Computed values

1. CsHO (#62), (100) face, 6.6 Å film: PBEsol ionization potential 3.5 eV
2. RbSbO₂ (#15), (001) face, 9.3 Å film: HSE06 ionization potential 4.9 eV
3. Ba₂TaN₃ (#15), (001) face, 13.2 Å film: HSE06 ionization potential 4.1 eV
4. MnHfF₆ (#148), (10-10) face, 6.7 Å film: r2SCAN ionization potential 7.1 eV
5. RbCrSe₂ (#166), (11-20) face, 7.6 Å film: r²SCAN+rVV10 ionization potential 3.7 eV
6. Cs2KI3, (11-20) film, about 10 Å thick ({110} on the underlying cubic axes), with Tl for the outermost Cs: PBEsol ionization potential 5.6 eV
7. ZnSnF₆ (#148), (10-10) face, 6.0 Å film: HSE06 ionization potential 10.2 eV
8. SrAg2Te2 (P-3m1), (11-20) surface, 6.9 Å film: HISS ionization potential 5.0 eV
9. MgCd₃STe₃ (#156), (11-20) face, 11.1 Å film: mBEEF ionization potential 5.7 eV
10. ilmenite-type CaSnO₃, (10-11) face, 4.5 Å film: PBEsol ionization potential 4.8 eV [experimental value: CaSnO3 (Pnma): ionisation energy 8.305 eV (film, 12 nm, in situ UPS)]
11. TlF, (010) film, about 9 Å thick, with In for the outermost Tl: rVV10 ionization potential 5.7 eV
12. SmSeO3Cl (Pnma), (010) surface, 3.6 Å film: HISS ionization potential 8.4 eV
13. In₂Ga₆Se₇S (#8), sheet, 1 layer: rVV10 (remark: doubtful) ionization potential 5.9 eV
14. ordered LaAs₀.₅Sb₀.₅ (#194), (11-20) face, 8.8 Å film: r2SCAN ionization potential 3.5 eV
15. KSnF₃ (#148), (10-11) face, 5.3 Å film: HISS ionization potential 6.3 eV
16. SrCaI4 (P2/m), sheet, 1 layer: r²SCAN+D3(BJ) ionization potential 7.1 eV
17. SrHSBr (P63mc), (11-20) surface, 4.7 Å film: rev-vdW-DF2 ionization potential 6.4 eV
18. ordered WS₁.₅Te₀.₅ (#10), sheet, 2 layers: LDA ionization potential 5.9 eV
19. AgSbS₂ (#13), (001) face, 16.2 Å film: mTASK ionization potential 4.8 eV
20. SrS2 (C2/c), (010) surface, 11.2 Å film: r2SCAN ionization potential 4.4 eV
21. PdNiF₆ (#148), (11-20) face, 4.9 Å film: PBEsol+U ionization potential 8.3 eV
22. MgCrO₃ (#148), (0001) face, 9.1 Å film: HSEsol ionization potential 8.2 eV
23. LaAgF4 (P4/mmm), (101) surface, 6.6 Å film: SG4 ionization potential 6.2 eV
24. Nb₂RuTe₄ (#12), (110) face, 10.6 Å film: HISS ionization potential 5.2 eV